Within GGA-PBEsol, a (100)-oriented surface of BaAl₂Sn₂ [I4/mmm, tetragonal] (4.7 Å film) is found to have a surface energy σ of 0.68 J/m2. A niobium substitutional on scandium in ScNi₂P₂ [P3̄m1, trigonal] (1 in 6) was studied in HSE, where its density of states N(E) averaged over approximately E_F ± 0.4 eV equals 0.517 states/eV per atom. Within GGA-PBEsol, a (110)-oriented surface of Cu₂HfS₃ [C2/m, monoclinic] (7.2 Å film) is found to have a VBM depth below vacuum of 5.39 eV. BaLaSi₂ [Cmcm, orthorhombic] was studied in r2SCAN+rVV10, where its density of states N(E) averaged over approximately E_F ± 0.2 eV equals 0.663 states/eV per atom. A neutral vacant chlorine site in CaTlSbCl₆ [P312, trigonal] (27-atom cell) was studied in GGA-PBEsol, where its cell spin magnetic moment equals 0.999 μB and its largest on-site spin moment equals 0.319 μB. Within r²SCAN, Rh₂Pd₇ [P3̄1m, trigonal] is found to have a density of states N(E) averaged over approximately E_F ± 0.4 eV of 1.692 states/eV per atom. Na₃LiI₄ [Cmmm, orthorhombic] was studied in GW (G₀W₀@r2SCAN), where its theoretical largest energy gap near the Fermi level equals 5.944 eV and its theoretical occupied-unoccupied gap equals 5.944 eV. Within vdW-DF-cx, a silver substitutional on germanium in GeHfO₃ [R3m, rhombohedral] (1 in 7) is found to have a cell spin magnetic moment of 1 μB and a largest on-site spin moment of 0.125 μB. Within HSE, Sc₃Ga [Pm3̄m, cubic] is found to have a Voigt-Reuss-Hill Poisson ratio ν_VRH of 0.268. Within r2SCAN+SOC, a (311)-oriented surface of L12 TiPt₃ [Pm3̄m, cubic] (7.1 Å film) is found to have a density of states N(E) averaged over approximately E_F ± 0.2 eV of 0.671 states/eV per atom. Experiment gives AgF2 (Pbca) a volume of 13.59 Å³/atom (diffraction). argentic fluoride [I4/mcm, tetragonal] was studied in r²SCAN, where its cell volume per atom equals 13.8 A^3/atom. As measured, V2O3 (R-3c) has a = 4.952, c = 14.005 Å (corundum, 298 K). Within r²SCAN, corundum-type V2O3 [R-3c] is found to have a lattice parameter a of 4.973 angstrom and a c lattice constant of 14.01 angstrom.